[SevenNet-0 (machine-learned potential)] CuLi3F6 (P21/c): cell volume per atom = 10.0 A^3/atom
[PBEsol] Mg2SiO4 (P-3m1), +1.5% equibiaxial strain in (10-10): cell volume per atom = 10.7 A^3/atom [expt.: unstrained Mg2SiO4 (Pnma): volume 10.37 Å³/atom (295 K, diffraction)]
[PET-OMat-S+D3(BJ) (machine-learned potential)] GeSi4C5 (I-4m2), +2.4% strain applied along the [110] axis: cell volume per atom = 10.7 A^3/atom
[rSCAN] antifluorite Li2Te (Fm-3m), +1.5% uniaxial strain along [001]: cell volume per atom = 23.4 A^3/atom [expt.: unstrained Li2Te (Fm-3m): volume 22.93 Å³/atom (diffraction)]
[MACE-MPA-0 (machine-learned potential)] δ-NbH2: cell volume per atom = 7.9 A^3/atom [expt.: volume 7.92 Å³/atom (diffraction)]
[SevenNet-0 (machine-learned potential)] Al2KRbF8 (Cmmm): cell volume per atom = 14.1 A^3/atom
[LDA] HfPbO2S (P4/mmm), at 9 GPa: cell volume per atom = 15.6 A^3/atom
[PET-OMAD-S (machine-learned potential)] Pt2Pd2GeSi3 (Pm), -1% biaxial strain in the (001) plane: cell volume per atom = 14.9 A^3/atom
[PBEsol] ZnSn4Se5 (I4/mmm): cell volume per atom = 25.2 A^3/atom
[PET-OMAD-S (machine-learned potential)] HfSn2GeSi2N8 (Pm), +1.6% equibiaxial strain in (001): cell volume per atom = 13.9 A^3/atom
[r²SCAN] calcite-type FeBO3 (R-3c), ↑↓↑↓ spin stacking of (0001) planes: cell volume per atom = 8.9 A^3/atom [expt.: FeBO3 (R-3c): volume 8.95 Å³/atom (diffraction)]
[LDA] TaTiSi4 (P21/m): cell volume per atom = 14.1 A^3/atom